With DFT-PBEsol, we obtain for ordered Mg0.75Zn0.25Te0.875Se0.125 in Imm2 (under biaxial strain of -2.25% in the (001) plane) an electron effective mass of 0.36 m_0.
With DFT (LDA), we obtain for AgAlCl6K2 in Fm-3m (under biaxial strain of -0.8% in the (001) plane) an electron effective mass of 0.30 m_0.
With DFT-r2SCAN, we obtain for h-BN (+1% axial strain in the [11-20] direction) an electron effective mass of 0.55 m_0.
Calculations on FPSrZn in P4/nmm with PBE+D4 yield an electron effective mass of 0.25 m_0.
Calculations on O2Ti(B) in C2/m (+2.4% (001) biaxial strain, out-of-plane dimension fixed) with AM05 yield an electron effective mass of 2.39 m_0. Experimentally, unstrained TiO2 (anatase, I41/amd) has an electron mass of 1 m_e (approximate).
With AM05, we obtain for O9Sn2Sr3Zr in P-3m1 an electron effective mass of 0.33 m_0.
Calculations on an ultrathin sheet of IIn (uniaxial strain of -0.5% in the sheet plane, transverse to the shortest primitive vector) with DFT-PBE (remark: doubtful) yield an electron effective mass of 0.24 m_0.
With DFT-PBEsol, we obtain for Ba3O9Ti2Zr in P4mm (+2.4% axial strain along [100] at fixed cross-section) an electron effective mass of 0.66 m_0.
With DFT-PBE, we obtain for BaSrO2 in R-3m an electron effective mass of 0.51 m_0.
With DFT-PBE, we obtain for BaMgMoO8W in I-4 an electron effective mass of 1.58 m_0.
With DFT (LDA), we obtain for Ge2ZrHfO6 in P4/mmm (remark: doubtful) an electron effective mass of 0.28 m_0.
Calculations on SnGeSe2 in Pmn21 with WC (remark: doubtful) yield an electron effective mass of 0.22 m_0.
With vdW-DF-cx, we obtain for Br2HfMnO2 in Cmm2 (remark: doubtful) an electron effective mass of 3.01 m_0.
With DFT-PBEsol, we obtain for BNbO4 in I41/amd an electron effective mass of 5.46 m_0.
With PBEsol+D3, we obtain for a sheet of In2SeS (+1% uniaxial strain in its plane, at right angles to a shortest lattice vector) an electron effective mass of 0.20 m_0.
With DFT-PBE, we obtain for HfO6SnSr2 in Fm-3m an electron effective mass of 0.34 m_0.
With SCAN, we obtain for wurtzite SZn in P6_3mc (under biaxial strain of +1.5% in the (10-10) plane) an electron effective mass of 0.19 m_0. Measurements on unstrained SZn (P63mc) find an electron mass of 0.28 m_e (experimental value quoted from Madelung's 1992 compilation).
Calculations on rock-salt AgCl in Fm-3m (+0.5% biaxial strain in the (001) plane) with GFN1-xTB (tight binding) yield an electron effective mass of 0.75 m_0. When unstrained AgCl (Fm-3m) is measured, the electron mass is 0.43 m_e.
Calculations on HgO3Si in R32 with r2SCAN+D3(BJ) yield an electron effective mass of 0.20 m_0.
Calculations on AgCl6Cs2Sc in P-3m1 with DFT-PBEsol yield an electron effective mass of 1.53 m_0.
With DFT-PBE, we obtain for GaIn6P7 in R3m an electron effective mass of 0.09 m_0.
With DFT-PBEsol, we obtain for Cd2InVO6 in C2/m an electron effective mass of 1.05 m_0.
Calculations on TiSiN2O in Cc (at 4 GPa) with DFT-r2SCAN (remark: doubtful) yield an electron effective mass of 3.26 m_0.
With rSCAN, we obtain for Pb3CdSe4 in C2/m (remark: doubtful) an electron effective mass of 0.20 m_0.
With DFT-PBEsol, we obtain for InGa2AlO6 in R3 an electron effective mass of 0.23 m_0.
With DFT-PBE, we obtain for H4MnO2BrCl in Cm (+1% uniaxial strain along [010]) (remark: doubtful) an electron effective mass of 2.57 m_0.
Calculations on ordered Sc0.25Ga0.25Al0.5N in Pm with DFT-PBE yield an electron effective mass of 0.31 m_0.
With DFT-PBEsol, we obtain for ScCu2GaO4 in P312 (+3% biaxial strain in the (0001) plane, other dimensions held) an electron effective mass of 0.60 m_0.
Calculations on BeHgZn2Te4 in I-42m with DFT-PBE yield an electron effective mass of 0.08 m_0.
With DFT-PBE, we obtain for ScNbO4 in P-4m2 (at 4 GPa) (remark: doubtful) an electron effective mass of 0.63 m_0.
With DFT (LDA), we obtain for ordered ZnSn0.5Si0.5O3 in R3 (under biaxial strain of +1% in the (11-20) plane) an electron effective mass of 0.26 m_0.
Calculations on ordered Ba2ZnAs0.5P0.5Bi in Cm (under biaxial strain of -1.5% in the (001) plane) with PBE+D3(BJ) yield an electron effective mass of 0.47 m_0.